{"formula": "h-boron nitride", "sg": "P6_3/mmc", "case": "(0001)-plane biaxial strain: +3%, cell clamped out of plane", "xc": "HSE06@PBE", "calculated band-gap energy [eV]": 4.5, "measured": "unstrained BN (hexagonal, P63/mmc): band gap 5.97 eV (bulk)"}
{"formula": "Zn2Mg6BN", "sg": "P4/mmm", "xc": "DFT-HSE06", "calculated band-gap energy [eV]": 0.0}
{"formula": "Cs2SnGeCl6", "sg": "P4/mmm", "xc": "WC", "calculated band-gap energy [eV]": 0.2}
{"formula": "Ti2PbBaO6", "sg": "Amm2", "xc": "DFT-HSE06", "calculated band-gap energy [eV]": 3.5}
{"formula": "Ni3CdCs4F12", "sg": "R-3m", "case": "+1.2% (0001) biaxial strain", "xc": "DFT-r2SCAN", "calculated band-gap energy [eV]": 2.9}
{"formula": "Pt6MgCaO8", "sg": "Pm-3", "case": "+3% (110) biaxial strain", "xc": "DFT-PBEsol", "calculated band-gap energy [eV]": 0.0}
{"formula": "wurtzite copper iodide", "sg": "P6_3mc", "case": "+3% uniaxial deformation along [0001], cell otherwise fixed", "xc": "AM05", "calculated band-gap energy [eV]": 1.1, "measured": "unstrained CuI (F-43m): band gap 2.95 eV (298 K)"}
{"formula": "rocksalt magnesium oxide", "xc": "DFT-PBEsol", "calculated band-gap energy [eV]": 4.4, "measured": "band gap 7.8 eV"}
{"formula": "SiCO4", "sg": "Cmmm", "case": "at 2 GPa", "xc": "rev-vdW-DF2", "calculated band-gap energy [eV]": 2.0}
{"formula": "anatase-type zirconium dioxide", "sg": "I4_1/amd", "case": "(110)-plane biaxial strain: -3%, cell clamped out of plane", "xc": "GW (G0W0@PBE)", "calculated band-gap energy [eV]": 5.7, "measured": "unstrained ZrO2 (phase not stated): band gap 5.8 eV (indirect)"}
{"formula": "Ga2AsBr", "sg": "R3m", "case": "-0.5% (0001) biaxial strain", "xc": "PBE0@PBE", "remark": "doubtful: the step to a band edge, which was taken from another method's bands, may not hold here", "calculated band-gap energy [eV]": 2.4}
{"formula": "Fe3Pd", "sg": "Cmmm", "case": "at 3 GPa", "xc": "LAK", "calculated band-gap energy [eV]": 0.0}
{"formula": "MgZn2O3", "sg": "P3m1", "case": "P3m1 order with 17% unlike pairs", "xc": "DFT-PBE", "calculated band-gap energy [eV]": 1.3, "measured": "MgZn2O3 (alloy, P63mc): band gap 3.99 eV (film, optical transmission)"}
{"formula": "beta-TaNO", "sg": "P2_1/c", "case": "uniaxially strained by -2.4% along [001]", "xc": "PBE0@PBE", "calculated band-gap energy [eV]": 3.9, "measured": "unstrained TaNO (P21/c): band gap 2.5 eV (approximate value)"}
{"formula": "β-silicon nitride", "case": "uniaxially strained by +0.75% along [0001]", "xc": "DFT-PBEsol", "calculated band-gap energy [eV]": 4.0, "measured": "unstrained Si3N4 (amorphous): band gap 5.0 eV (298 K)"}
{"formula": "SnSi2O6", "sg": "C222", "case": "at 3 GPa", "xc": "DFT (LDA)", "calculated band-gap energy [eV]": 3.3}